Calculated properties

1. magnesium hexafluorostannate in R-3: DFT-HSE06 electronic part of the relative permittivity (ε_el) 1.98, refractive index (RI) 1.41, birefringence δ 0.003, reflectance R (hν < E_g) 0.029, optical polarizability 6.28 Å³ per formula unit
2. galena (lead(II) sulfide) in Fm-3m: r2SCAN and r2SCAN+rVV10 electronic part of the relative permittivity (ε_el) 14.4, ionic dielectric constant 179, refractive index (RI) 3.79, birefringence δ 0.000, reflectance R (hν < E_g) 0.339, optical polarizability 10.2 Å³ per formula unit; vs expt.: electronic permittivity = 17.2, refractive index = 4.1
3. AlFO6P2 in C2/c: DFT-r2SCAN (remark: has imaginary modes) electronic part of the relative permittivity (ε_el) 2.34, refractive index (RI) 1.53, birefringence δ 0.006, reflectance R (hν < E_g) 0.044, optical polarizability 9.09 Å³ per formula unit, largest ω_LO among the polar modes 1421 cm⁻¹
4. KSrAsO4·8H2O in I41md: DFT-HSE06 electronic part of the relative permittivity (ε_el) 2.25, refractive index (RI) 1.50, birefringence δ 0.017, reflectance R (hν < E_g) 0.040, optical polarizability 20.8 Å³ per formula unit